DFT results

1. BaBiBS4 (P21/m, No. 11): r²SCAN+rVV10 calculated band gap 1.83 eV; vs measured: BaBiBS4 (C2/m): band gap = 2.34 eV (experimental value quoted from Geng et al.)
2. BaSiF6 (barium fluorosilicate) (R-3m, No. 166): HSE06 calculated band gap 10.30 eV
3. ThMnNi4 (P-6m2, No. 187): r2SCAN calculated band gap 0.00 eV
4. NbI2Cl2 (Immm, No. 71): HSE06 calculated band gap 1.88 eV